DFT results

SrPo in No. 225 by r²SCAN+D3(BJ)-ATM => V/N 40 Å³/atom; vs experiment: volume 39.23 Å³/atom (diffraction)
MgGa₂Se₃Te in No. 5 by PET-OMat-S (machine-learned potential) => V/N 28 Å³/atom